DFT results

trigonal Ga₇InSe₈ (P3m1) by PET-OMAD-S+D3(BJ) (machine-learned potential) → single-crystal elastic constant C44 14.71 GPa, Poisson's ratio (Voigt–Reuss–Hill average) 0.254
hexagonal SnLiSr (P6₃/mmc) by MACE-MPA-0 (machine-learned potential) → single-crystal elastic constant C44 15.42 GPa, Poisson's ratio (Voigt–Reuss–Hill average) 0.180, longitudinal sound velocity v_l (polycrystalline) 3.445 km/s, S-wave velocity of the polycrystalline material 2.151 km/s, elastic Debye temperature θ_D 229.8 K
tetragonal SnPb₃S₄ (P4/mmm) by PBE (remark: doubtful) → single-crystal elastic constant C44 17.06 GPa, Poisson's ratio (Voigt–Reuss–Hill average) 0.269, longitudinal sound velocity v_l (polycrystalline) 3.602 km/s, S-wave velocity of the polycrystalline material 2.026 km/s, elastic Debye temperature θ_D 224.8 K
Zn2STe (P-4m2) by Stillinger-Weber (force field) → single-crystal elastic constant C44 37.83 GPa, Poisson's ratio (Voigt–Reuss–Hill average) 0.331, longitudinal sound velocity v_l (polycrystalline) 5.194 km/s, S-wave velocity of the polycrystalline material 2.609 km/s, elastic Debye temperature θ_D 301.1 K
Sr3ZrTi2O9 (P-3m1) by SevenNet-0 (machine-learned potential) → single-crystal elastic constant C44 95.62 GPa
cubic perovskite BaCrO3 (Pm-3m) by PBEsol (remark: not the ground state) → single-crystal elastic constant C44 133.8 GPa, largest atomic spin magnetic moment 1.854 μ_B, Poisson's ratio (Voigt–Reuss–Hill average) 0.292, longitudinal sound velocity v_l (polycrystalline) 6.672 km/s, S-wave velocity of the polycrystalline material 3.614 km/s, elastic Debye temperature θ_D 528.5 K
cubic InS (indium monosulfide) (Fm3̄m) by PBEsol → single-crystal elastic constant C44 16.32 GPa
tetragonal TiHf₂CN₂ (I4mm) by MACE-MPA-0 (machine-learned potential) → single-crystal elastic constant C44 161.6 GPa, Poisson's ratio (Voigt–Reuss–Hill average) 0.241, longitudinal sound velocity v_l (polycrystalline) 6.871 km/s, S-wave velocity of the polycrystalline material 4.014 km/s, elastic Debye temperature θ_D 591.2 K
wurtzite lithium chloride by PET-OMat-S (machine-learned potential) → single-crystal elastic constant C44 9.10 GPa
Li2VNbO6 (R3) by PET-OMAD-S (machine-learned potential) → single-crystal elastic constant C44 39.76 GPa, Poisson's ratio (Voigt–Reuss–Hill average) 0.288, longitudinal sound velocity v_l (polycrystalline) 6.457 km/s, S-wave velocity of the polycrystalline material 3.523 km/s, elastic Debye temperature θ_D 544.3 K
tetragonal SnAl₂BaO₆ (P4/mmm) by MACE-MPA-0 (machine-learned potential) → single-crystal elastic constant C44 28.56 GPa, Poisson's ratio (Voigt–Reuss–Hill average) 0.395
ZnTiCS (R3m) by SevenNet-l3i5 (machine-learned potential) → single-crystal elastic constant C44 11.41 GPa
ThCo2 (P6/mmm) by PET-OMat-S (machine-learned potential) → single-crystal elastic constant C44 21.44 GPa, Poisson's ratio (Voigt–Reuss–Hill average) 0.364, longitudinal sound velocity v_l (polycrystalline) 3.628 km/s, S-wave velocity of the polycrystalline material 1.678 km/s, elastic Debye temperature θ_D 215.3 K
rhombohedral SnMg₂SiO₆ (R3) by MACE-MPA-0 (machine-learned potential) → single-crystal elastic constant C44 65.51 GPa, Poisson's ratio (Voigt–Reuss–Hill average) 0.269, longitudinal sound velocity v_l (polycrystalline) 7.567 km/s, S-wave velocity of the polycrystalline material 4.257 km/s, elastic Debye temperature θ_D 647.0 K
Ga2Al2NSb3 (P-4m2) by MACE-MPA-0 (machine-learned potential) (remark: doubtful: it relaxed to a cell whose proportions differ from the given one's by over 8%) → single-crystal elastic constant C44 29.45 GPa, Poisson's ratio (Voigt–Reuss–Hill average) 0.372, theoretical Vickers hardness (H_v, empirical model) 2.362 GPa, longitudinal sound velocity v_l (polycrystalline) 3.965 km/s, S-wave velocity of the polycrystalline material 1.788 km/s, elastic Debye temperature θ_D 207.3 K
Pd (palladium) by PBEsol → single-crystal elastic constant C44 76.61 GPa, Poisson's ratio (Voigt–Reuss–Hill average) 0.382, longitudinal sound velocity v_l (polycrystalline) 4.757 km/s, S-wave velocity of the polycrystalline material 2.080 km/s, elastic Debye temperature θ_D 286.6 K; vs observed: C44 = 71.7 GPa (fcc, 298 K), Poisson's ratio = 0.39 (296 K, annealed), longitudinal speed of sound = 4540 m/s (fcc, 293 K), transverse speed of sound = 1900 m/s (fcc), Debye temperature = 274 K (bulk value)
rhombohedral GaInSc₂S₆ (R3) by SevenNet-0 (machine-learned potential) → single-crystal elastic constant C44 23.28 GPa, Poisson's ratio (Voigt–Reuss–Hill average) 0.354, longitudinal sound velocity v_l (polycrystalline) 5.440 km/s, S-wave velocity of the polycrystalline material 2.583 km/s, elastic Debye temperature θ_D 313.3 K
trigonal Pd₃Co₁₁ (P3m1) by MACE-MPA-0 (machine-learned potential) → single-crystal elastic constant C44 72.39 GPa, Poisson's ratio (Voigt–Reuss–Hill average) 0.300, longitudinal sound velocity v_l (polycrystalline) 5.697 km/s, S-wave velocity of the polycrystalline material 3.045 km/s, elastic Debye temperature θ_D 441.9 K
ScBi2AlO6 (R3) by MACE-MPA-0 (machine-learned potential) (remark: doubtful: it relaxed to a cell whose proportions differ from the given one's by over 8%) → single-crystal elastic constant C44 4.93 GPa, Poisson's ratio (Voigt–Reuss–Hill average) 0.223
rhombohedral Pd₃Pb₂As (R3̄m) by PET-MAD-S 1.6 (machine-learned potential) → single-crystal elastic constant C44 5.45 GPa
tetragonal AlYN₂ (P4/mmm) by PET-MAD-S 1.6+D3(BJ) (machine-learned potential) → single-crystal elastic constant C44 148.7 GPa
Pt (platinum) by r²SCAN → single-crystal elastic constant C44 57.70 GPa, Poisson's ratio (Voigt–Reuss–Hill average) 0.411, longitudinal sound velocity v_l (polycrystalline) 4.022 km/s, S-wave velocity of the polycrystalline material 1.565 km/s, elastic Debye temperature θ_D 212.6 K; vs observed: C44 = 76.5 GPa (fcc), Poisson's ratio = 0.39, longitudinal speed of sound = 4.15 km/s, transverse speed of sound = 1690 m/s (fcc), Debye temperature = 240 K (calorimetric, low-temperature limit)
InN (indium nitride) by GFN1-xTB (tight binding) → single-crystal elastic constant C44 22.86 GPa, Poisson's ratio (Voigt–Reuss–Hill average) 0.335, theoretical Vickers hardness (H_v, empirical model) 4.315 GPa, longitudinal sound velocity v_l (polycrystalline) 4.326 km/s, S-wave velocity of the polycrystalline material 2.157 km/s, elastic Debye temperature θ_D 278.0 K; vs observed: Vickers hardness = 11.2 GPa, Debye temperature = 660 K (calorimetric, fit over narrow temperature range, heat capacity Debye fit); InN (P63mc): C44 = 55 GPa (film, grazing-incidence inelastic x-ray scattering)
hexagonal NbTa₂N₃ (P6̄) by PET-OMat-S (machine-learned potential) → single-crystal elastic constant C44 187.7 GPa
tetragonal TeMoO₆ (P4/mmm) by PET-MAD-S 1.6 (machine-learned potential) → single-crystal elastic constant C44 72.81 GPa
tetragonal Sn₂LaKO₆ (P4/mmm) by MACE-MPA-0 (machine-learned potential) → single-crystal elastic constant C44 72.86 GPa, Poisson's ratio (Voigt–Reuss–Hill average) 0.266, longitudinal sound velocity v_l (polycrystalline) 6.464 km/s, S-wave velocity of the polycrystalline material 3.652 km/s, elastic Debye temperature θ_D 504.0 K
rhombohedral ZrCaSc₂O₆ (R3) by SevenNet-l3i5 (machine-learned potential) → single-crystal elastic constant C44 64.64 GPa, Poisson's ratio (Voigt–Reuss–Hill average) 0.305, longitudinal sound velocity v_l (polycrystalline) 7.596 km/s, S-wave velocity of the polycrystalline material 4.024 km/s, elastic Debye temperature θ_D 571.2 K
tetragonal MoCrSr₂O₈ (I4̄m2) by MACE-MPA-0 (machine-learned potential) → single-crystal elastic constant C44 18.28 GPa, Poisson's ratio (Voigt–Reuss–Hill average) 0.349, longitudinal sound velocity v_l (polycrystalline) 4.627 km/s, S-wave velocity of the polycrystalline material 2.229 km/s, elastic Debye temperature θ_D 290.5 K
cubic RuVSi (F4̄3m) by LDA → single-crystal elastic constant C44 38.95 GPa, Poisson's ratio (Voigt–Reuss–Hill average) 0.416, longitudinal sound velocity v_l (polycrystalline) 6.085 km/s, S-wave velocity of the polycrystalline material 2.306 km/s, elastic Debye temperature θ_D 316.5 K
trigonal Co₂PtSi₆ (P3̄m1) by PET-OMat-S (machine-learned potential) → single-crystal elastic constant C44 53.27 GPa, Poisson's ratio (Voigt–Reuss–Hill average) 0.345, longitudinal sound velocity v_l (polycrystalline) 5.781 km/s, S-wave velocity of the polycrystalline material 2.810 km/s, elastic Debye temperature θ_D 390.8 K
SnCuPF (P4/mmm) by PET-MAD-S 1.6 (machine-learned potential) → single-crystal elastic constant C44 18.78 GPa, Poisson's ratio (Voigt–Reuss–Hill average) 0.292, longitudinal sound velocity v_l (polycrystalline) 4.643 km/s, S-wave velocity of the polycrystalline material 2.518 km/s, elastic Debye temperature θ_D 322.9 K
wurtzite zinc telluride by PET-OMAD-S (machine-learned potential) → single-crystal elastic constant C44 19.92 GPa